Crystal, Space group, Case, Functional, Remark, Result, experimental value
Li2CdSiTe4, P1, -, DFT-HSE06, -, theoretical direct band gap 1.808 eV, -
C18H10Br2O2S2, P21/c, -, rVV10, -, atomic volume 11.5 Å^3/atom, -
Mo-Co-Pt-Ni compound Mo3CoPt2Ni2, "Pmmm, orthorhombic", -, PET-OMat-S (machine-learned potential), without LO-TO splitting, highest optical phonon frequency at Γ 228 cm^-1, -
Ba3SnO4 (barium tin oxide), "Pmm2, orthorhombic", -, DFT-r2SCAN, -, ΔH_f -2.46 eV per atom, -
Sr-Pt-Cu compound Sr2PtCu, "P63/mmc, hexagonal", (0001)-plane biaxial strain: +3%, r²SCAN-L, -, mean density of states in a window of roughly ±0.2 eV centred on E_F 0.686 states/eV per atom, -
La2PdPtAl2N2, "P21/m, monoclinic", -, DFT-PBEsol, -, atomic volume 17.1 Å^3/atom, -
Fe4Co3PtB4, Amm2, -, PET-OMat-S (machine-learned potential), -, compression modulus 231 GPa, -
Ba2Nb5O9 (barium niobium oxide), "P4/mmm, tetragonal", (100)-plane biaxial strain: +2.25%, DFT-r2SCAN, -, mean density of states in a window of roughly ±0.4 eV centred on E_F 0.183 states/eV per atom; total energy per atom referenced to zero strain 16.30 meV per atom; mean biaxial stress (tension positive) 8.240 GPa, -
C30H12O4, P-1, at 2 GPa, rVV10, -, atomic volume 8.7 Å^3/atom, "C30H12O4 (P-1) at ambient pressure: volume = 9.88 Å³/atom (298 K, diffraction)"
Mo-Ir-Pt-Al compound Mo3IrPtAl3, "R3, rhombohedral", -, MACE-MPA-0 (machine-learned potential), -, atomic volume 15.0 Å^3/atom, -
Y-Au-In compound Y3AuIn5, "P-62m, hexagonal", -, MACE-MPA-0 (machine-learned potential), -, compression modulus 58 GPa, -
Sr3Ca3As4N2, "P-62m, hexagonal", -, SCAN, doubtful: it includes the strain energy of another functional's geometry, ΔH_f -0.89 eV per atom, -
W2RuNi2Si4, P3m1, -, DFT-r2SCAN, -, atomic volume 14.7 Å^3/atom, -
GaSb2Se, R3m, -, HSE06+D3(BJ), -, mean density of states in a window of roughly ±0.2 eV centred on E_F 0.319 states/eV per atom; average Fermi velocity 6.333 10⁵ m/s, -
Nb8Si (niobium silicide), "I4/mmm, tetragonal", -, MACE-MPA-0 (machine-learned potential), doubtful: the cell is unstable against strain in DFT, stiffness matrix element C44 32.71 GPa; Poisson's ratio from the Hill-averaged bulk and shear moduli 0.416; aggregate compressional wave velocity V_P 5.221 km/s; isotropic aggregate V_S 1.978 km/s; Debye temperature derived from elastic moduli 257.1 K, -
URe2, Fd-3m, -, DFT-r2SCAN, -, total magnetic moment per atom 0.54 μB per atom, -